{"compound": "CaZnC2O6", "space_group": "R-3, #148", "method": "GGA-PBE", "volume [Å³ per atom]": 11.1}
{"compound": "Sn2GeSeTe2", "space_group": "P3m1, #156", "method": "GGA-PBE", "volume [Å³ per atom]": 29.9}
{"compound": "Sn2SiGeO8", "space_group": "Pmmm, #47", "method": "rigid-ion Morse (force field)", "volume [Å³ per atom]": 10.4}
{"compound": "chalcopyrite NaPN2", "method": "PET-OMat-S (machine-learned potential)", "volume [Å³ per atom]": 11.0, "measured": "volume = 10.78 Å³/atom (diffraction)"}
{"compound": "ferroelectric LiNbO3", "space_group": "R3c", "method": "MACE-MPA-0 (machine-learned potential)", "volume [Å³ per atom]": 11.2, "measured": "volume = 10.55 Å³/atom (diffraction)"}
{"compound": "K4PbI6", "space_group": "Pbam, #55", "method": "PET-OMat-S+D3(BJ) (machine-learned potential)", "volume [Å³ per atom]": 40.5}
{"compound": "Y4Pt4SnGe3", "space_group": "P-43m, #215", "method": "r²SCAN", "volume [Å³ per atom]": 22.6}
{"compound": "Sr3CaPb2Ti2O12", "space_group": "P-4, #81", "method": "MACE-MPA-0 (machine-learned potential)", "volume [Å³ per atom]": 13.5}
{"compound": "chalcopyrite CuInSe2", "space_group": "I-42d", "method": "MACE-MPA-0 (machine-learned potential)", "volume [Å³ per atom]": 25.4, "measured": "volume = 24.26 Å³/atom (diffraction)"}
{"compound": "SnSi3", "space_group": "P3m1, #156", "method": "PET-OMAD-S (machine-learned potential)", "volume [Å³ per atom]": 23.2}
{"compound": "SnSi5", "space_group": "P3m1, #156", "method": "PET-OMat-S (machine-learned potential)", "volume [Å³ per atom]": 22.7}
{"compound": "alpha-cristobalite SiO2", "space_group": "P41212", "method": "GGA-PBEsol", "remark": "doubtful", "volume [Å³ per atom]": 14.6, "measured": "volume = 14.35 Å³/atom (diffraction)"}